First-principles data

1. 4H-SiC: r2SCAN, on the structure from r2SCANh electronic permittivity in r2SCAN 6.60 [experimental value: electronic permittivity 6.56 (4-layer polytype, in the basal plane, long-wavelength limit of Cauchy fit to measured indices)]
2. Tl2Lu3AsSe4 (R-3m): r2SCAN, on the structure from r2SCAN+rVV10 electronic permittivity in r2SCAN 8.60